Formula	Space group	Case	Theory	Remark	top zone-centre optical mode [cm-1]	lab value
Ti2CSn	P63/mmc, hexagonal	cell parameters taken from Hf2CSn	DFT (PBE)	without LO-TO splitting	509	-
BaCaTi2O6	I-42m	-	rigid-ion Morse (force field)	doubtful; without LO-TO splitting	847	-
HgCd2S3	I-4m2, tetragonal	biaxial ε_∥ = +1%, (001) plane	DFT (PBEsol)	without LO-TO splitting	277	-
In3GaAs4	Cm	-	MACE-MPA-0 (machine-learned potential)	without LO-TO splitting	221	-
Y3SiF5	P-62m, hexagonal	-	PET-MAD-S 1.6 (machine-learned potential)	without LO-TO splitting	384	-
ZnRu2Ni	P4/mmm, tetragonal	-	MACE-MPA-0 (machine-learned potential)	without LO-TO splitting	207	-
B2 RuSi	-	[001]–[110] shear strain: +1.2%	PET-OMat-S (machine-learned potential)	without LO-TO splitting	245	-
GaLu3O6	R3, rhombohedral	-	MACE-MPA-0+D3(BJ) (machine-learned potential)	without LO-TO splitting	617	-
rock-salt SrO	Fm-3m, cubic	-	SCAN	without LO-TO splitting	221	highest zone-centre phonon = 224 cm⁻¹
FeS	P4/nmm, tetragonal	biaxial ε_∥ = +0.8%, (001) plane	PBE+D3(BJ)	without LO-TO splitting	413	-
ordered Ga0.75Al0.25As	I-42m, tetragonal	-	MACE-MPA-0 (machine-learned potential)	without LO-TO splitting	329	-
PdSi2	P63/mmc, hexagonal	-	PET-OMat-S (machine-learned potential)	without LO-TO splitting	230	-
ordered Cd0.5Zn0.5Te	P-4m2, tetragonal	biaxial ε_∥ = -2.4%, (110) plane	bond-order (force field)	without LO-TO splitting	244	-
Mg2AsCl	R3m	on the lattice of Mg2PCl	PBE+D3(BJ)	without LO-TO splitting	368	-
YbS	Fm-3m	on the lattice of YbSe	DFT (r2SCAN)	without LO-TO splitting	162	unstrained YbS (Fm-3m): zone-centre TO phonon = 203 cm⁻¹ (77 K, IR)
NiCo2Si6	I4/mmm, tetragonal	uniaxially strained by +2% along [100], zero transverse strain	MACE-MPA-0 (machine-learned potential)	without LO-TO splitting	358	-
Zn3CuO4	P3m1, trigonal	-	MACE-MPA-0 (machine-learned potential)	without LO-TO splitting	491	-
CrTi2WN4	P-3m1, trigonal	-	SevenNet-0 (machine-learned potential)	not the ground state; without LO-TO splitting	743	-
SnAg3	Pm-3m, cubic	-	DFT (PBE)	without LO-TO splitting	135	-
In6LaLi	P4/mmm, tetragonal	uniaxially strained by +3% along [110], zero transverse strain	MACE-MPA-0 (machine-learned potential)	without LO-TO splitting	209	-
ordered Mg0.75Zn0.25O	Cmmm, orthorhombic	uniaxial [010] strain of -2.4%	DFT (PBEsol)	without LO-TO splitting	562	-
NbLuO4	P21, monoclinic	-	DFT (PBEsol)	without LO-TO splitting	762	-
GaAl2As3	I-4m2, tetragonal	biaxial ε_∥ = +1%, (110) plane	DFT-LDA	without LO-TO splitting	387	-
Hf2LaKO6	P4/mmm, tetragonal	-	DFT (PBEsol)	without LO-TO splitting	785	-